* iodine(III) chloride (P-1): HSE06+D3 maximum first-shell I–neighbour separation r_max 2.356 angstrom
* 2Ha-tantalum(IV) selenide, +0.8% uniaxial strain along [1-100]: LDA electronic density of states near the Fermi level (within about 0.2 eV) 0.842 states/eV per atom
* scandium orthoaluminate (Pm-3m): SevenNet-l3i5 (machine-learned potential) lowest zone-center optical phonon frequency (negative if imaginary) -288.7 cm-1
* BaSnWO6 (P312), on the lattice of SrSnWO6: HSE06 calculated bandgap energy 3.9 eV
* MgPb4Se5 (Immm): r2SCAN direction-averaged hole mass m_h (harmonic mean) 0.252 m0, isotropic shear modulus μ (Hill approximation) 27.57 GPa, Young's modulus (Voigt–Reuss–Hill average) 70.35 GPa, maximum zone-centre vibrational frequency of the computational cell 210.8 cm-1, Poisson's ratio (Voigt–Reuss–Hill average) 0.276, longitudinal sound speed in the polycrystalline material 3.457 km/s
* Li2RhIn (F-43m), on the lattice of Li2AgIn: HISS calculated bandgap energy 0.0 eV
* HfMo5Ge2 (P-4m2): HSE06 cell volume per atom 15 Å³/atom
* Sr4SiGeO8 (F222): PBEsol cell volume per atom 15 Å³/atom
* K2NiF4-type Ca2SiO4 (I4/mmm), +2.4% uniaxial strain along [110]: r2SCAN total energy per atom referenced to zero strain 5.497 meV/atom, applied uniaxial stress (σ > 0 for tension) 6.768 GPa
* L10 AgPd (P4/mmm), 1 + 1 superlattice: HSE12s electronic density of states near the Fermi level (within about 0.4 eV) 0.288 states/eV per atom
* TaWMo4 (C2/m): PET-OMAD-S (machine-learned potential) maximum zone-centre vibrational frequency of the computational cell 263.6 cm-1
* ordered Mg0.25Cd0.25Hg0.5Se (Cm): r2SCAN crystallographic density D_x 6.214 g/cm³, average nearest-neighbor distance 2.624 angstrom, lattice parameter a 14.28 angstrom, b lattice parameter 4.335 angstrom, cell length c 7.490 angstrom, lattice parameter β (conventional cell) 100.2 degrees
* ScBiSbInO6 (R3), at 4 GPa: r2SCAN ε(0) 19
* Ni6Ge2Si (P-62m): PBEsol resistivity ρ at 300 K 17 micro-ohm cm
* RbZn2AlS4 (I-42m): r2SCAN crystallographic density D_x 3.413 g/cm³, average nearest-neighbor distance 2.392 angstrom, lattice parameter a 6.282 angstrom, cell length c 9.159 angstrom, ⟨d_NN⟩ (Rb site, 4-fold coordination) 3.029 angstrom
* MnNi3Ga2 (P-3m1), +1.5% biaxial strain in the (0001) plane, other dimensions held: SevenNet-0 (machine-learned potential) lowest zone-center optical phonon frequency (negative if imaginary) 63.73 cm-1
* C40 vanadium disilicide: optB88-vdW cell volume per atom 13 Å³/atom [experiment: volume 12.82 Å³/atom (diffraction)]
* TiSiC2 (R3m): HISS calculated smallest direct gap 2.293 eV, direction-averaged hole mass m_h (harmonic mean) 0.713 m0, isotropic shear modulus μ (Hill approximation) 85.43 GPa, Young's modulus (Voigt–Reuss–Hill average) 225.7 GPa, second-order elastic constant C11 393.5 GPa, second-order elastic constant C12 122.1 GPa
* RuAgBi2O6 (R3): r2SCAN highest spin magnetic moment among all atomic sites 1.643 Bohr magnetons
* Y4Hg3Zn (P4/mmm), at 8 GPa: HSE06 cell volume per atom 23 Å³/atom
* BaIn5 (P6/mmm): HSE06 electronic density of states near the Fermi level (within about 0.2 eV) 0.524 states/eV per atom
* Eu3Bi2 (P-3m1): PBEsol magnetic moment per atom 4.2 μB per atom
* La2GaGe (Fm-3m): SevenNet-l3i5 (machine-learned potential) cell volume per atom 27 Å³/atom
* ordered Mg0.2Zn0.8Se0.4S0.2Te0.4 (Cm): SevenNet-0 (machine-learned potential) aggregate shear-wave velocity V_S 1.868 km/s, Debye temperature (elastic) 211.6 K
* Ba4PI5 (C2/m): EV93 (remark: doubtful) direction-averaged hole mass m_h (harmonic mean) 3.713 m0
* Sr2Ca2Mg2P2BiSb (Cm): OFR2 cell volume per atom 28 Å³/atom
* chromium monoboride (Pnma): PBEsol lowest zone-center optical phonon frequency (negative if imaginary) 215.7 cm-1
* VNb2 (I4/mmm), on the lattice of VMo2: r2SCAN (remark: without LO-TO splitting) ω_max(Γ) 242 cm-1
* ordered Zn0.5Cd0.5GeAs2 (I-4): HSE06 calculated smallest direct gap 0.711 eV
* beta-hafnium molybdate, +1.5% uniaxial strain along [100]: PET-OMat-S (machine-learned potential) total energy per atom referenced to zero strain 0.650 meV/atom, applied uniaxial stress (σ > 0 for tension) 1.101 GPa
* LuCu4In (F-43m): r2SCAN calculated bandgap energy 0.0 eV
* wurtzite-stannite Cu2CdSiS4, -1.5% uniaxial strain along [010]: M05-2X calculated bandgap energy 5.0 eV [experiment: unstrained Cu2CdSiS4 (Pmn21): optical gap 2.52 eV (at an unstated temperature, by diffuse reflectance spectroscopy)]